Simulation summary

crystal	symmetry	case	method	remark	highest zone-center phonon frequency [cm-1]	lab value
β-gallium(II) sulfide	P63/mmc	+1.2% shear strain between [1-100] and [0001]	r2SCAN+D3(BJ)	without LO-TO splitting	367	unstrained GaS (layered hexagonal, P63/mmc): highest zone-centre phonon = 359 cm⁻¹ (Raman spectroscopy)
Ti4Ta4CrMo	P-1	-2.4% biaxial strain in the (001) plane	PET-MAD-S 1.6 (machine-learned potential)	without LO-TO splitting	267	-